Simulation summary

MoMnFeZn (No. 216)
functional: DFT (PBEsol)
min. optical phonon freq. at Γ (imag. as negative): 179.2 cm^-1

MgPd$_2$Ag (No. 216)
functional: HSE06 hybrid DFT
remark: without LO-TO splitting
top zone-centre optical mode: 230 cm^-1

In$_2$AlP$_2$As (No. 139)
functional: HSE06 hybrid DFT
remark: doubtful: it includes the strain energy of another functional's geometry
formation energy from the elements: -0.1 eV/atom

β-tin monosulfide, biaxially strained by +2% in the (001) plane
functional: PET-OMAD-S (machine-learned potential)
cell volume per atom: 24 Å^3/atom
experiment: unstrained SnS (Pnma): volume = 24.19 Å³/atom (diffraction)

IrSn (No. 221)
functional: r2SCAN meta-GGA
calculated band-gap energy: 0.0 eV

Ca$_2$TaPt$_4$Si$_3$ (No. 115)
functional: r2SCAN meta-GGA
bulk elastic modulus: 143 GPa

SrInAgSSe$_2$ (No. 63)
functional: HSE06 hybrid DFT
calculated band-gap energy: 0.9 eV

Ni$_3$Fe (No. 59), biaxially strained by -1% in the (001) plane
functional: r2SCAN meta-GGA
calculated band-gap energy: 0.0 eV

Co$_4$FePtNi$_{12}$ (No. 2), uniaxially strained by +2% along [100]
functional: r2SCAN meta-GGA
mean density of states in a window of roughly ±0.4 eV centred on E$_F$: 0.939 states/eV per atom
spin polarization near E$_F$: -69.93 %
highest spin moment of any atom: 3.101 Bohr magnetons
E(ε) − E(0): 3.687 meV/atom
σ (uniaxial, tension positive): 5.244 GPa

MoSi2-type Ti$_2$Pd, uniaxially strained by +1.5% along [001]
functional: DFT-LDA
mean density of states in a window of roughly ±0.2 eV centred on E$_F$: 0.688 states/eV per atom
mean Fermi speed: 3.884 10⁵ m/s

C$_6$H$_8$N$_2$O$_2$ (No. 14), external pressure of 2 GPa
functional: r2SCAN+D3(BJ)-ATM
cell volume per atom: 8 Å^3/atom
experiment: C6H8N2O2 (P21/c) at ambient pressure: volume = 9.13 Å³/atom (100 K, diffraction)

V$_2$GaC (No. 166)
functional: r2SCAN meta-GGA
mean density of states in a window of roughly ±0.2 eV centred on E$_F$: 0.602 states/eV per atom
mean Fermi speed: 3.280 10⁵ m/s